First-principles data

ordered Mg0.5Zn0.5O (R-3m), Mg_{Zn}[0] defect, 52-atom supercell | HSE06 | computed largest spacing between adjacent energy levels near the Fermi level: 4.559 eV | computed gap between the highest occupied and lowest unoccupied levels: 4.559 eV [experiment: Mg0.5Zn0.5O (alloy, P63mc): band gap 4.5 eV (film)]
LuSc3S4 (Pm-3m) | MACE-MPA-0 (machine-learned potential) | compression modulus: 103 GPa
fluorite cadmium(II) fluoride (1 1 1) surface, 9.5-Å-thick slab | PBE | surface energy σ: 0.32 J m-2
MoRe3O12 (P4/mmm), V_{O}[0] defect (site 5 of 5), 32-atom supercell | PBE | average DOS within approximately ±0.4 eV of the Fermi level: 0.261 states/eV per atom